DFT results

D022 VPt3
functional: MEAM (force field)
volume per atom: 14.5 Å³ per atom
experiment: volume = 14.36 Å³/atom (diffraction)

C4F12O5Sb2 [C2/c], under 3 GPa
functional: DD-PBE0
calculated band gap: 8.93 eV

PtAg3 [Pm-3m]
functional: PET-OMat-S (machine-learned potential)
volume per atom: 17.0 Å³ per atom

Nb2CoIr [Pmn21]
functional: PET-MAD-S 1.6 (machine-learned potential)
remark: doubtful: it relaxed to a cell whose proportions differ from the given one's by over 8%
volume per atom: 15.6 Å³ per atom

HfMo6P4 [P-6m2], under 3 GPa
functional: r²SCAN
volume change: -1.219 %

Rb2CaMgSb2 [P-4m2], with the lattice vectors of Rb2CaMgBi2
functional: r²SCAN
C33: 23.30 GPa
C44: 8.08 GPa
polycrystalline Poisson's ratio ν (Hill average): 0.224
longitudinal sound velocity vl (polycrystalline): 3.045 km/s
transverse acoustic velocity vT in polycrystalline form: 1.816 km/s
θD^el: 176.0 K

MnRu4Pb3 [I4/mmm], -0.8% biaxial strain parallel to (001)
functional: PBEsol+DMFT
largest long-lived d-shell local moment in the paramagnetic state: 3.855 Bohr magnetons
maximum equal-time d-shell moment: 3.977 Bohr magnetons

Pt3PdTe8 [R-3m]
functional: BEEF-vdW
formation energy: -0.31 eV/atom